## monoclinic PdRuF₇ [P2₁, #4]
r²SCAN+rVV10 results
mean atomic volume: 14 Å3/atom

## monoclinic AgVO₃ [C2/c, #15]
DFT-r2SCAN results
mean atomic volume: 15 Å3/atom
experimental value: volume 14.08 Å³/atom (diffraction)

## orthorhombic Th₂MnAl₄ [Cmcm, #63]
DFT-PBE results
mean atomic volume: 22 Å3/atom

## monoclinic Rb₄PdSn₄ [C2/c, #15]
DFT-PBE results
mean atomic volume: 40 Å3/atom

## cubic Co₃InN [Pm3̄m, #221]
DFT-PBE results
mean atomic volume: 11 Å3/atom

## monoclinic CaS₂O₇ [P2₁, #4]
DFT-PBE results
mean atomic volume: 18 Å3/atom

## tetragonal EuAu₂Al₂ [I4/mmm, #139]
DFT-PBE results
mean atomic volume: 21 Å3/atom

## rhombohedral LiRuF₆ [R3̄, #148]
DFT-PBE results
mean atomic volume: 14 Å3/atom

## orthorhombic Ta₂OsIrSi₂ [Pmc2₁, #26]
DFT-PBE results
mean atomic volume: 15 Å3/atom

## Rb5TlO4 [P-1]
DFT-r2SCAN results
mean atomic volume: 22 Å3/atom

## orthorhombic PrAsTe [Pnma, #62]
DFT-PBE results
mean atomic volume: 28 Å3/atom
experimental value: volume 26.90 Å³/atom (153 K, diffraction)

## Mn2PtGa2 [R-3m]
r²SCAN+rVV10 results
mean atomic volume: 14 Å3/atom